Simulation summary

Compound; Symmetry; Functional; Remark; Result; measured
Ta₃SeI₇; P6₃mc, No. 186; HSE06 hybrid DFT; -; "calculated least direct gap 1.25 eV; calculated band gap with spin-orbit coupling 1.20 eV"; -
Cd4BeTe5; I-4; HSE06 hybrid DFT; -; "calculated least direct gap 1.98 eV; calculated band gap with spin-orbit coupling 1.68 eV"; -
neodymium hafnate pyrochlore; -; HSE06 hybrid DFT; 4f levels left out; "calculated least direct gap 5.50 eV; calculated band gap with spin-orbit coupling 5.41 eV"; band gap = 5.0 eV (single crystal, ultraviolet absorption)
CsHgBr3; C2/c; HSE06 hybrid DFT; -; calculated least direct gap 2.21 eV; CsHgBr3 (trigonal noncentrosymmetric, P32): band gap = 3.0 eV (powder, UV-vis diffuse reflectance)
LiMgBO₃ (lithium magnesium borate); C2/c, No. 15; HSE06 hybrid DFT; -; calculated least direct gap 6.85 eV; -
Ga₂TeSe₄; I4/m, No. 87; HSEsol; -; "calculated least direct gap 2.48 eV; calculated band gap with spin-orbit coupling 2.20 eV; density 5.43 g/cm³; energy above competing phases -8 meV/atom"; -
PtAuAsS₂; Cmc2₁, No. 36; HSE06 hybrid DFT; -; "calculated least direct gap 0.97 eV; calculated band gap with spin-orbit coupling 0.54 eV"; -
NiTaO₄; P2/c, No. 13; r2SCAN meta-GGA; -; calculated least direct gap 0.43 eV; -
ZnSnSbAs; Cc, No. 9; HSE06 hybrid DFT; -; "calculated least direct gap 0.52 eV; calculated band gap with spin-orbit coupling 0.37 eV"; -
ZnGa₂GeN₄; P1, No. 1; HSE06 hybrid DFT; -; "calculated least direct gap 2.92 eV; calculated band gap with spin-orbit coupling 2.92 eV; density 6.08 g/cm³; energy above competing phases 19 meV/atom"; ZnGa2GeN4 (alloy, P63mc): band gap = 3.02 eV
SrCd2As2; P-3m1; HSE06 hybrid DFT; -; "calculated least direct gap 0.87 eV; calculated band gap with spin-orbit coupling 0.76 eV"; -
GeSeS; P2₁/c, No. 14; HSE06 hybrid DFT; -; calculated least direct gap 2.99 eV; -
MgTe; F-43m; HSE06 hybrid DFT; -; "calculated least direct gap 3.28 eV; calculated band gap with spin-orbit coupling 2.99 eV"; band gap = 3.5 eV (quoted in the Experimental column of Table 1)
PtC₈S₄F₁₂; P2₁/c, No. 14; HSE06 hybrid DFT; -; "calculated least direct gap 1.50 eV; calculated band gap with spin-orbit coupling 1.54 eV"; -
Na₂MgTe₂; Ibam, No. 72; HSE06 hybrid DFT; -; "calculated least direct gap 2.90 eV; calculated band gap with spin-orbit coupling 2.68 eV"; -
Sr2CoSi2O7; P-421m; HSE06 hybrid DFT; -; calculated least direct gap 4.54 eV; -